Computed values

| formula | space group | system | experimental value | theory | remark | result |
|---|---|---|---|---|---|---|
| ZrHf2Y | P-6m2 | external pressure of 1 GPa | - | DFT (PBEsol) | - | relative volume variation -1.140 % |
| PbSiGe2 | Cm | - | - | PET-OMat-S (machine-learned potential) | - | volume per atom 27.3 A^3/atom |
| AgPd2Au | Cmmm | - | - | DFT-LDA | - | DOS near E_F (about ±0.2 eV) 0.542 states/eV per atom; average electron speed at the Fermi level 6.150 10⁵ m/s |
| Ag3Cu2PdSn2 | R3m | - | - | MACE-MPA-0 (machine-learned potential) | - | volume per atom 17.3 A^3/atom |
| InAl2N3 | P-3m1 | - | - | PET-OMat-S (machine-learned potential) | - | bulk modulus K 200 GPa |
| SnSi5Ge6 | Cm | under uniaxial strain of +0.5% in the [010] direction | - | GFN1-xTB (tight binding) | - | calculated band gap 0.22 eV |
| WZ gallium arsenide | - | - | GaAs (cubic, F-43m): band gap = 1.4 eV (298 K) | GW (G0W0 from PBE) | - | calculated minimum direct band gap 0.933 eV |
| V3Al3N8 | P-6 | - | - | MACE-MPA-0 (machine-learned potential) | - | lowest q = 0 optical phonon frequency ν_opt (minus sign if imaginary) 89.71 cm-1 |
| AlW2Hf2C3 | P-3m1 | ε_biax = -1.5% in the (0001) plane | - | SevenNet-l3i5 (machine-learned potential) | - | strain energy E_s 4.466 meV/atom; average in-plane stress (σ_xx + σ_yy)/2 (tensile > 0) -3.570 GPa |
| Zn7MgO8 | P3m1 | - | - | DFT (PBEsol) | - | lattice parameter a 3.244 Å; lattice parameter c 20.82 Å; mass per unit volume 5.338 g/cm3; ⟨d_NN⟩ 1.973 Å; min. Mg–1NN distance 1.961 Å; longest Mg–neighbour distance in the first coordination sphere 1.982 Å |
| Nb2TaN3 | P-6m2 | - | - | LAK | - | DOS near E_F (about ±0.2 eV) 0.045 states/eV per atom |
| GeSi2O6 | C222 | - | - | DFT (PBE) | doubtful | harmonic average of the effective mass of holes over crystal directions 3.201 m₀ |
| NbSiC2 | P3m1 | - | - | MS2 | - | DOS near E_F (about ±0.4 eV) 0.395 states/eV per atom |
| w-BN | P63mc | -1% biaxial strain in the (10-10) plane | unstrained BN (phase not stated): band gap = 6.4 eV (300 K, indirect) | GW (G0W0 from PBE) | - | calculated band gap 6.73 eV |
| Mo2WS6 | - | free-standing 2D crystal, strained +2.4% along both in-plane axes | - | HSE06@PBE | - | calculated minimum direct band gap 2.129 eV |
| TaNbO5 | Cm | - | - | MACE-MPA-0 (machine-learned potential) | - | volume per atom 14.5 A^3/atom |
| Mg2Cd2ZnHgTe6 | C2 | -0.5% biaxial strain in the (100) plane | - | DFT-LDA | - | harmonic average of the effective mass of holes over crystal directions 0.201 m₀; strain energy E_s 0.230 meV/atom; average in-plane stress (σ_xx + σ_yy)/2 (tensile > 0) -0.221 GPa |
| Ruddlesden-Popper Sr2TiO4 | I4/mmm | - | volume = 13.58 Å³/atom (diffraction) | DFT (PBE) | - | volume per atom 13.9 A^3/atom |
| PbSi4C7 | P-6 | -0.75% uniaxial strain along [1-100] | - | HSE06@PBE | - | calculated band gap 0.72 eV |
| BaTiO3 | Amm2 | +3% uniaxial strain along [010] | unstrained BaTiO3 (Amm2): volume = 12.87 Å³/atom (diffraction) | MACE-MPA-0 (machine-learned potential) | - | volume per atom 13.8 A^3/atom |
| Ru4Ge3Si | R3 | ε_biax = -1% in the (0001) plane | - | r2SCAN meta-GGA | - | out-of-plane strain normal to (0001) 0.600 % |
| CdMgS2 | P3m1 | constrained to the MgCdSe2 lattice | - | DFT (PBEsol) | - | calculated minimum direct band gap 1.395 eV |
| Mg4SSe2Te | P3m1 | - | - | PET-MAD-S 1.6 (machine-learned potential) | - | lowest q = 0 optical phonon frequency ν_opt (minus sign if imaginary) 38.99 cm-1 |
| wurtzite ZnTe | P63mc | - | ZnTe (F-43m): shear modulus = 23.4 GPa, Young's modulus = 61.1 GPa | PET-OMat-S (machine-learned potential) | - | Hill-averaged shear modulus G_H 20.93 GPa; Young's modulus (Voigt–Reuss–Hill average) 53.61 GPa; c11 70.78 GPa; c12 31.19 GPa; c13 19.00 GPa; c33 86.40 GPa |
| SnCuAg2 | Pmm2 | - | - | DFT (PBEsol) | - | volume per atom 16.8 A^3/atom |
| SnRuSr2O6 | P4/mmm | - | - | r2SCAN meta-GGA | doubtful: it includes the strain energy of another functional's geometry | formation energy from the elements -2.26 eV per atom |
| WTi3O8 | P2/m | +2.25% shear strain between [010] and [001] | - | PET-OMat-S (machine-learned potential) | - | strain energy E_s 0.227 meV/atom; shear stress τ 1.444 GPa |
| L12 Pt3Sn | Pm-3m | - | a = 4.01 Å (L1_2, 298 K) | DFT (PBE) | - | lattice parameter a 4.060 Å; mass per unit volume 17.46 g/cm3; ⟨d_NN⟩ 2.871 Å; min. Pt–1NN distance 2.871 Å; longest Pt–neighbour distance in the first coordination sphere 2.871 Å |
| ZrNbO4 | P-4m2 | - | - | DFT (PBE) | - | DOS near E_F (about ±0.2 eV) 0.646 states/eV per atom |
| BaFe2ZrO6 | P4/mmm | - | - | rSCAN | - | volume per atom 11.3 A^3/atom |
| CoPtPdNi | Cmmm | - | - | PET-OMat-S (machine-learned potential) | - | volume per atom 13.4 A^3/atom |
| RbO3Cl | R3m | - | - | DFT-LDA | - | c33 32.20 GPa; c44 16.88 GPa; Poisson's ratio (Hill) 0.259; longitudinal wave speed c_L in a polycrystal 3.712 km s⁻¹; isotropic aggregate V_S 2.117 km s⁻¹; elastic Debye temperature θ_D 279.5 K |